formula	symmetry	system	method	remark	result	measured
tetragonal Nb2Sn	I4/mmm, no. 139	-	PBEsol+DMFT	-	calculated E_gap 0.00 eV	-
rhombohedral Sc4Ir3	R-3m, no. 166	-	PET-OMat-S (machine-learned potential)	-	formation energy -0.92 eV per atom	-
Pb3In4O9	R32	on the lattice of Ba3In4O9	DFT-PBEsol	-	reciprocal of the direction-averaged inverse hole effective mass 1.669 m_e	-
tetragonal Zr4MoN4	I4/m, no. 87	-	PET-OMAD-S (machine-learned potential)	without LO-TO splitting	highest phonon wavenumber at q = 0 (without LO–TO splitting) 582 1/cm	-
tetragonal Al7PSb6	I-4m2, no. 119	[100] axis strained uniaxially by +1.5%	hybrid DFT (HSE06)	-	calculated smallest direct gap 1.348 eV; elastic strain energy 1.721 meV per atom; uniaxial stress (+ tensile, − compressive) 1.327 GPa	-
orthorhombic CoPt2Al2	Imm2, no. 44	-	DFT (r2SCAN)	-	calculated density 12.16 g/cm3; ⟨dNN⟩ 2.469 Å; lattice parameter a 2.763 Å; b 3.685 Å; unit-cell parameter c 13.50 Å; d_avg (Pt site to first-shell neighbours) 2.825 Å	-
Ti6MoFe	I4/mmm	-	DFT (r2SCAN)	-	density of states within about 0.2 eV of the Fermi energy 1.206 states/eV per atom	-
orthorhombic cadmium tin arsenide (CdSnAs2)	Amm2, no. 38	-	DFT (r2SCAN)	-	calculated density 5.508 g/cm3; ⟨dNN⟩ 2.606 Å; lattice parameter a 8.702 Å; b 8.619 Å; unit-cell parameter c 12.25 Å; mean distance between the tin site and the 4 closest atoms 2.668 Å	CdSnAs2 (chalcopyrite, I-42d): density 5.72 g/cm³
MnNiP	P4/nmm	-	hybrid DFT (HSE06)	doubtful: it includes the strain energy of another functional's geometry	formation energy -0.38 eV per atom	-
SrAl2O4	P21	-	PET-OMat-S (machine-learned potential)	-	cell volume per atom 14.1 A^3/atom	volume 13.71 Å³/atom (diffraction)
Bi2S2Te	Immm	-	rSCAN	-	reciprocal of the direction-averaged inverse hole effective mass 0.245 m_e	-
triclinic SrSbS4	P-1, no. 2	under biaxial strain of -1.5% in the (001) plane	DFT (LDA)	-	calculated E_gap 0.69 eV	-